Computed values

Q: What does hybrid DFT (HSE06) give for cubic ordered Mg0.25Zn0.75Te (space group P-43m, cubic) (+3% isotropic strain within the (110) plane)?
A: The calculated minimum direct energy gap is 1.926 eV.
Experimentally, unstrained Mg0.25Zn0.75Te (alloy, F-43m) has a band gap of 2.4 eV (UV-vis-NIR transmittance).

Q: What does DD-r²SCANH+SOC give for rhombohedral CdIn4P4Se (space group R3m, rhombohedral)?
A: The calculated minimum direct energy gap is 1.317 eV.

Q: What does r²SCAN+D3(BJ)-ATM give for NiAs-type MgTe (space group P63/mmc)?
A: The calculated minimum direct energy gap is 2.845 eV.
Experimentally, MgTe (zincblende, F-43m) has a band gap of 3.4 eV (direct, low temperature).

Task: estimate the LDA (VWN) result for orthorhombic indium(II) sulfide.
Answer: calculated minimum direct energy gap 1.420 eV
When it is measured, the smallest direct gap is 2.58 eV (orthorhombic, single crystal, 10 K, optical absorption).